DFT results

Calculations on SrPbZrNbO6 in I-4, #82 with MACE-MPA-0 (machine-learned potential) yield a formation energy of -2.7 eV per atom.

Calculations on InAlO3 (indium aluminum oxide) in R3, #146 with DFT (PBE) (remark: doubtful: the result may have an error that comes from the set-up or the analysis) yield a mean distance from the In site to its first shell of neighbours of 2.159 Å.

Calculations on bcc tungsten with DFT-LDA yield a density of states within about 0.2 eV of the Fermi level of 0.454 states/eV per atom, a mean Fermi velocity of 8.520 10⁵ m/s, a shear modulus (Hill average) of 157.5 GPa, a Young's modulus (Hill average) of 410.1 GPa, an elastic constant C11 of 580.5 GPa and an elastic constant C12 of 227.6 GPa. Measurements on W (Im-3m) find a shear modulus of 161 GPa (bcc), a Young's modulus of 407 GPa (bcc, 293 K), a C11 of 502 GPa (single crystal, 298 K) and a C12 of 207 GPa (single crystal).

With PET-OMAD-S (machine-learned potential), we obtain for PbSn4S5 (lead tin sulfide) in I4/mmm, #139 (remark: without LO-TO splitting) a highest zone-center phonon of 206 cm⁻¹.

Calculations on HgGeS2 in P-6m2, #187 with rev-vdW-DF2 (remark: doubtful: the cell's symmetry or starting geometry may have kept it from a lower structure) yield a density of states within about 0.2 eV of the Fermi level of 0.442 states/eV per atom.

With LAK, we obtain for Mo6C5 in C2/m a density of states within about 0.4 eV of the Fermi level of 0.583 states/eV per atom.

With DFT (PBEsol), we obtain for CuSbC2O6 in R-3, #148 (at 3 GPa) a change in volume of -3.107 %.

Calculations on nickel monoaluminide in R-3m, #166 (started as C2/m) with MEAM (force field) yield a shear modulus (Hill average) of 62.21 GPa, a Young's modulus (Hill average) of 162.1 GPa, an elastic constant C11 of 190.5 GPa, an elastic constant C12 of 75.17 GPa, an elastic constant C13 of 130.1 GPa and an elastic constant C33 of 217.8 GPa. As measured, NiAl (Pm-3m) has a shear modulus of 71.5 GPa (polycrystal, 295 K). As measured, NiAl (B2, Pm-3m) has a Young's modulus of 206 GPa.

With DFT-LDA, we obtain for the Al-Co-Cu compound Al2CoCu in P4/mmm, #123 (+1.6% uniaxial strain along [110]) a volume of 12 Å³ per atom.

With DFT (PBE), we obtain for Sr2AgGaO4 (strontium silver gallium oxide) in P4/mmm, #123 a theoretical smallest direct gap of 1.679 eV.

Calculations on ordered Al2S1.5Se1.5 in P2/m, #10 (+1.5% uniaxial strain along [100], other dimensions held) with HSE06@PBE yield a theoretical smallest direct gap of 1.405 eV.

Calculations on hexagonal yttrium oxysulphide (+2% biaxial strain in the (11-20) plane, other dimensions held) with DFT (PBEsol) yield a theoretical smallest direct gap of 3.003 eV.

Calculations on the Au-Ni-Sn compound AuNi3Sn4 in Pmma, #51 with PET-OMat-S (machine-learned potential) yield a shear modulus (Hill average) of 32.52 GPa, a Young's modulus (Hill average) of 87.95 GPa, a Poisson's ratio (Hill average) of 0.352, a longitudinal speed of sound in a polycrystal of 3.917 km/s, a transverse speed of sound in a polycrystal of 1.870 km/s and an elastic Debye temperature of 234.9 K.

Calculations on BaSrTi2O6 in P4/mmm (+1% uniaxial strain along [001]) with PET-OMat-S (machine-learned potential) yield a volume of 13 Å³ per atom.

With DFT (r2SCAN), we obtain for TaV2CN2 in Amm2, #38 (-2.4% biaxial strain in the (001) plane, other dimensions held) a density of states within about 0.2 eV of the Fermi level of 0.546 states/eV per atom, an energy relative to the unstrained cell of 31.74 meV/atom and a mean in-plane stress, positive in tension of -23.10 GPa.

With DFT (PBEsol), we obtain for alpha-quartz silicon dioxide (+1% biaxial strain in the (0001) plane) a lattice constant a of 4.998 Å, a lattice constant c of 5.434 Å, a density of 2.547 g/cm³, a mean distance to the nearest neighbour of 1.621 Å, a shortest distance from Si to its first shell of neighbours of 1.621 Å and a longest distance from Si to its first shell of neighbours of 1.624 Å. Experiment gives unstrained SiO2 (alpha-quartz, P3121) a = 4.913, c = 5.405 Å (powder XRD). Experiment gives unstrained SiO2 (α-quartz, P3121) a density of 2.649 g/cm³ (293 K, X-ray density).

With revPBE+D3(BJ), we obtain for zinc-blende calcium sulphide a volume of 30 Å³ per atom. As measured, CaS (Fm-3m) has a volume of 23.03 Å³/atom (diffraction).

Calculations on InS in P-6m2 (+1.5% biaxial strain in the (0001) plane) with PET-MAD-S 1.6+D3(BJ) (machine-learned potential) yield an energy relative to the unstrained cell of 3.869 meV/atom and a mean in-plane stress, positive in tension of 1.472 GPa.

Calculations on trigonal Te in P3121 with r²SCAN+D4 yield a bulk modulus of 21 GPa. In the lab, Te (P3121) shows a bulk modulus of 23 GPa (298 K).

Calculations on Hg4SiS6 in Cc, #9 with DFT (PBEsol) yield a density of 6.639 g/cm³, a mean distance to the nearest neighbour of 2.346 Å, a lattice constant b of 7.127 Å, a β of the conventional cell of 110.1 ° and a mean distance from the Hg site to its 4 nearest neighbours of 2.582 Å. In the lab, Hg4SiS6 (Cc) shows a density of 6.67 g/cm³ (monoclinic) and a = 12.302, b = 7.103, c = 12.279 Å (powder, on the paper's own axes).

Calculations on Cs2NaBr3 (cesium sodium bromide) in P-3m1, #164 with DFT (PBE) yield an electron effective mass of 0.36 electron masses.

Calculations on YGaN2 (yttrium gallium nitride) in Pmc21, #26 (on the lattice of InGaN2) with DFT (PBEsol) yield a mean distance to the nearest neighbour of 1.981 Å and a mean distance from the Y site to its 4 nearest neighbours of 2.202 Å.

Calculations on Ti6NbN7 in R-3m (-0.75% uniaxial strain along [0001]) with DFT (PBE) yield a lattice constant a of 3.022 Å, a lattice constant c of 51.64 Å, a density of 5.833 g/cm³, a mean distance to the nearest neighbour of 2.126 Å, a shortest distance from Ti to its first shell of neighbours of 2.110 Å and a longest distance from Ti to its first shell of neighbours of 2.128 Å.

With DFT (PBEsol), we obtain for Si2CGe in I-42d, #122 (+1.5% biaxial strain in the (100) plane) a lattice constant c of 9.763 Å, a density of 3.848 g/cm³, a mean distance to the nearest neighbour of 2.059 Å, a shortest distance from Ge to its first shell of neighbours of 2.374 Å, a longest distance from Ge to its first shell of neighbours of 2.379 Å and a strain normal to the (100) plane of -1.141 %.

Calculations on GeBi2Ga2Se7 in P-3m1, #164 with PET-OMAD-S (machine-learned potential) (remark: doubtful: it includes the strain energy of another functional's geometry) yield a formation energy of -0.3 eV per atom.

Calculations on L12 MnZn3 in Pm-3m with DFT (PBEsol) (remark: not the ground state) yield a magnetic moment of 0.6 μB per atom.

Calculations on KSrH3 in Pm-3m with DFT (PBEsol) yield a theoretical band gap of 1.6 eV.

With DFT (PBEsol), we obtain for Ag3LiS2 in Ibam (+1.5% uniaxial strain along [100], other dimensions held) a theoretical smallest direct gap of 1.431 eV.

Calculations on TiWO5 (titanium tungsten oxide) in Pmc21, #26 with DFT (PBEsol) yield a theoretical smallest direct gap of 1.060 eV.

Calculations on 2H-gallium(II) sulfide (+3% biaxial strain in the (0001) plane) with vdW-DF-C09 yield an energy relative to the unstrained cell of 14.88 meV/atom and a mean in-plane stress, positive in tension of 3.474 GPa.

With rev-vdW-DF2, we obtain for ordered W0.5Mo0.5Se0.75Te1.25 in P3m1, #156 (remark: doubtful: the gap is so narrow that the bands may be inverted) a hole mass (harmonic mean over directions) of 0.718 m_e.

Calculations on L12 TiCo3 (-1% biaxial strain in the (110) plane) with DFT (r2SCAN) (remark: doubtful) yield a density of states within about 0.2 eV of the Fermi level of 0.774 states/eV per atom, a mean Fermi velocity of 3.007 10⁵ m/s, a spin polarisation near the Fermi level of -90.68 % and a largest spin moment on one atom of 1.331 μB.